DFT results

At the vdW-DF-cx level, CaHN (Pnma) shows a V/N of 11.1 Å³ per atom.
At the PET-OMat-S+D3(BJ) (machine-learned potential) level, InAl5P6 (C222) shows a V/N of 21.0 Å³ per atom.
According to HSE06, CaC2N2Se2 (C2/c, no. 15) has a V/N of 19.4 Å³ per atom.
At the optPBE-vdW level, ScAgSSe (Cm) shows a V/N of 21.3 Å³ per atom.
According to r2SCAN, TaAu3 (Pmmn, no. 59) has a V/N of 17.2 Å³ per atom.
At the r2SCAN level, ZrCuPdAl (F-43m) shows a V/N of 15.8 Å³ per atom.
According to HSE06, HgGa4As4Te (R3m, no. 160) has a V/N of 25.0 Å³ per atom.
At the r2SCAN level, Ge2Si (P3m1, no. 156) (-1.5% biaxial strain parallel to (0001)) shows a V/N of 21.2 Å³ per atom.
At the LDA level, B19 MoIr (Pmma, no. 51) shows a V/N of 14.4 Å³ per atom. Measurements on it find a volume of 14.64 Å³/atom (diffraction).
At the SOGGA level, TiIr3O8 (R-3) shows a V/N of 9.6 Å³ per atom.
At the GAM level, BaMgTl2Cl6 (R-3) shows a V/N of 32.2 Å³ per atom.
According to PBEsol, La6FeRuBi2 (R3m) has a V/N of 29.5 Å³ per atom.
At the PBEsol level, RbO2Cl (Cmcm, no. 63) shows a V/N of 20.0 Å³ per atom.
At the PBEsol level, ordered ZnGeP0.5As1.5 (C2, no. 5) shows a V/N of 21.7 Å³ per atom.
According to PBEsol, ScTiB4 (P6/mmm, no. 191) (SL with (m, n) = (1, 1)) has a V/N of 9.1 Å³ per atom.
According to r2SCAN, WNb2C3 (Cm, no. 8) has a V/N of 11.2 Å³ per atom.
At the r2SCAN level, C49 TiSi2 shows a V/N of 14.2 Å³ per atom. Measurements on TiSi2 (Fddd) find a volume of 14.14 Å³/atom (diffraction).
At the MACE-MPA-0 (machine-learned potential) level, K2Ca2BiAs (P4mm, no. 99) shows a V/N of 36.5 Å³ per atom.
According to PET-OMAD-S (machine-learned potential), BeMg3SeTe3 (Cm, no. 8) has a V/N of 28.4 Å³ per atom.
At the r2SCAN level, chalcopyrite BeSiAs2 (I-42d) shows a V/N of 18.9 Å³ per atom.
At the HSE06 level, VIr (Cmcm) shows a V/N of 13.5 Å³ per atom. In the lab, VIr (P4/mmm) shows a volume of 13.79 Å³/atom (diffraction).
According to LAK, ScZr3N (Pm-3m, no. 221) has a V/N of 19.8 Å³ per atom.
At the r2SCAN level, ordered K3AuSe1.5S0.5 (R3, no. 146) shows a V/N of 34.0 Å³ per atom.
According to HSE06, B2 AuMg (Pm-3m) has a V/N of 17.7 Å³ per atom. Experimentally, it has a volume of 17.48 Å³/atom (diffraction).